Computed values

## Cd2GeSe4 (No. 121)
r²SCAN results
average volume per atom: 28.7 Å3/atom

## Nb12SeS3 (No. 202)
r²SCAN results
average volume per atom: 16.4 Å3/atom

## Heusler DyPd2In
r²SCAN results
average volume per atom: 19.3 Å3/atom
experimental value: volume = 18.97 Å³/atom (diffraction)

## KOsF6 (No. 148)
r²SCAN results
average volume per atom: 14.4 Å3/atom
experimental value: volume = 15.14 Å³/atom (diffraction)

## RhCuAg7 (Imm2)
MACE-MPA-0 (machine-learned potential) results
average volume per atom: 16.9 Å3/atom

## KNi2Sb2P2 (No. 71)
r²SCAN results
average volume per atom: 22.3 Å3/atom

## K2TeSe3 (No. 14)
PET-OMAD-S (machine-learned potential) results
average volume per atom: 34.4 Å3/atom

## MnFe3Ni2 (No. 99)
MEAM (force field) results
average volume per atom: 11.7 Å3/atom

## V2Ni13 (No. 2)
PET-OMat-S (machine-learned potential) results
average volume per atom: 11.0 Å3/atom

## Hf3FeRh2 (P4/mmm)
PET-OMat-S (machine-learned potential) results
average volume per atom: 16.7 Å3/atom

## PdPtGe (No. 119)
PET-MAD-S 1.6 (machine-learned potential) results
average volume per atom: 16.4 Å3/atom

## AgCd (Pm-3m)
PBEsol results
average volume per atom: 18.2 Å3/atom
experimental value: volume = 18.46 Å³/atom (diffraction)

## Ti8Mn2CoRh5 (No. 139)
PET-OMat-S (machine-learned potential) results
average volume per atom: 14.3 Å3/atom

## Sc2HfNbGe2 (No. 115)
PBEsol results
average volume per atom: 19.2 Å3/atom

## K2Rh2Se3S (Cm)
PET-OMat-S (machine-learned potential) results
average volume per atom: 22.9 Å3/atom

## InS (No. 166)
r2SCAN+D3(BJ)-ATM+SOC results
average volume per atom: 26.6 Å3/atom
experimental value: InS (Pnnm): volume = 23.29 Å³/atom (diffraction)

## Lu5ScIn2O (I4mm)
MACE-MPA-0 (machine-learned potential) results
average volume per atom: 23.1 Å3/atom

## Sc2Al3Si2 (No. 12)
HSE06 results
average volume per atom: 16.9 Å3/atom

## BaAgBiSe3 (P21/m)
SevenNet-l3i5 (machine-learned potential) results
average volume per atom: 30.0 Å3/atom

## HfScZr6Sb4P4 (No. 8)
PBEsol results
average volume per atom: 20.6 Å3/atom

## Zn4SbPN6 (No. 8)
PET-OMAD-S (machine-learned potential) results
average volume per atom: 11.6 Å3/atom

## HfZrNb2N4 (No. 156)
r²SCAN results
average volume per atom: 11.2 Å3/atom

## CsKS (Pnma)
SCAN results
average volume per atom: 34.8 Å3/atom

## IrPd (No. 70)
r²SCAN results
average volume per atom: 14.4 Å3/atom